YSc2N3 (P21/m) / SevenNet-l3i5 (machine-learned potential) / shear modulus (Hill average) 120.9 GPa / Young's modulus (Hill average) 295.8 GPa / highest zone-centre vibration of the computed cell 614.3 cm⁻¹ / energy relative to the P2/m order -18.62 meV/atom / Poisson's ratio (Hill average) 0.223 / longitudinal speed of sound in a polycrystal 8.385 km/s
PtNiAl3 (P3m1, No. 156) / MACE-MPA-0 (machine-learned potential) / shear modulus (Hill average) 75.24 GPa / Young's modulus (Hill average) 192.9 GPa / elastic constant C11 226.9 GPa / elastic constant C12 95.38 GPa / elastic constant C13 97.33 GPa / elastic constant C33 304.1 GPa
rock-salt hafnium(III) nitride (Fm-3m, No. 225) / PET-OMAD-S (machine-learned potential) / shear modulus (Hill average) 160.5 GPa / Young's modulus (Hill average) 400.3 GPa / elastic constant C11 583.1 GPa / elastic constant C12 104.1 GPa / elastic constant C44 122.2 GPa / Poisson's ratio (Hill average) 0.247 [experimental value: shear modulus 174 GPa (rock salt), Young's modulus 420 GPa (ceramic, 298 K, stoichiometric, porosity unknown), C11 679 GPa (rock salt), C12 119 GPa (rock salt), C44 150 GPa (rock salt), Poisson's ratio 0.28 (sound velocity)]
AlWCP (P3m1, No. 156) / PET-OMAD-S (machine-learned potential) / shear modulus (Hill average) 43.91 GPa / Young's modulus (Hill average) 120.2 GPa / elastic constant C11 256.5 GPa / elastic constant C12 190.9 GPa / elastic constant C13 93.37 GPa / elastic constant C33 178.1 GPa
LaYSe3 (P3m1, No. 156) / MACE-MPA-0 (machine-learned potential) / shear modulus (Hill average) 12.64 GPa / Young's modulus (Hill average) 35.13 GPa / elastic constant C11 77.63 GPa / elastic constant C12 53.65 GPa / elastic constant C13 43.76 GPa / elastic constant C33 55.42 GPa
ordered Si2.5Ge0.5P4 (Cc, No. 9) / PET-MAD-S 1.6 (machine-learned potential) / shear modulus (Hill average) 36.23 GPa / Young's modulus (Hill average) 91.19 GPa / Poisson's ratio (Hill average) 0.259 / longitudinal speed of sound in a polycrystal 6.522 km/s / transverse speed of sound in a polycrystal 3.722 km/s / elastic Debye temperature 447.1 K
ordered Si0.5Ge0.5 (R3, No. 146) / PET-OMat-S (machine-learned potential) / shear modulus (Hill average) 51.78 GPa / Young's modulus (Hill average) 125.3 GPa / elastic constant C11 146.2 GPa / elastic constant C12 43.65 GPa / elastic constant C13 24.92 GPa / elastic constant C33 169.5 GPa
lead(II) metasilicate (PbSiO3) (Pm-3m, No. 221) / DFT (PBE) / shear modulus (Hill average) 116.0 GPa / Young's modulus (Hill average) 291.4 GPa / elastic constant C11 268.5 GPa / elastic constant C12 164.8 GPa / elastic constant C44 197.2 GPa [experimental value: PbSiO3 (amorphous): Young's modulus 44.08 GPa]
Ge5C3 (P-43m, No. 215) / PET-OMat-S (machine-learned potential) / shear modulus (Hill average) 89.49 GPa / Young's modulus (Hill average) 216.8 GPa / elastic constant C11 215.3 GPa / elastic constant C12 79.91 GPa / elastic constant C44 107.9 GPa / Poisson's ratio (Hill average) 0.211
Cd5SSe2Te2 (R3m) / Stillinger-Weber (force field) / shear modulus (Hill average) 25.99 GPa / Young's modulus (Hill average) 66.21 GPa / elastic constant C11 83.41 GPa / elastic constant C12 31.03 GPa / elastic constant C13 29.48 GPa / elastic constant C33 92.29 GPa
CaAl2Si2-type BaCd2As2 / vdW-DF / shear modulus (Hill average) 23.54 GPa / Young's modulus (Hill average) 59.11 GPa / elastic constant C11 74.89 GPa / elastic constant C12 23.79 GPa / elastic constant C13 23.81 GPa / elastic constant C33 70.25 GPa
Ta3Nb3Ga2 (Pmm2) / MACE-MPA-0 (machine-learned potential) / shear modulus (Hill average) 63.63 GPa / Young's modulus (Hill average) 163.3 GPa
Ni6BGa2 (P-62m, No. 189) / MACE-MPA-0 (machine-learned potential) / shear modulus (Hill average) 69.79 GPa / Young's modulus (Hill average) 184.3 GPa / elastic constant C11 258.0 GPa / elastic constant C12 128.7 GPa / elastic constant C13 143.4 GPa / elastic constant C33 202.5 GPa
NbMo (Pm-3m, No. 221) / PET-OMat-S (machine-learned potential) / shear modulus (Hill average) 55.77 GPa / Young's modulus (Hill average) 153.8 GPa / energy relative to the Cmm2 structure -46.68 meV/atom / Poisson's ratio (Hill average) 0.379 / longitudinal speed of sound in a polycrystal 5.551 km/s / transverse speed of sound in a polycrystal 2.454 km/s
2H-gallium monophosphide / DFT (PBE) / shear modulus (Hill average) 50.17 GPa / Young's modulus (Hill average) 123.5 GPa / elastic constant C11 149.5 GPa / elastic constant C12 46.74 GPa / elastic constant C13 30.47 GPa [experimental value: GaP (F-43m): shear modulus 55.3 GPa (isotropic average of measured elastic constants), Young's modulus 140 GPa]
ScGa2N3 (Imm2, No. 44) / DFT (PBEsol) / shear modulus (Hill average) 62.82 GPa / Young's modulus (Hill average) 167.7 GPa / Poisson's ratio (Hill average) 0.335 / longitudinal speed of sound in a polycrystal 7.049 km/s / transverse speed of sound in a polycrystal 3.510 km/s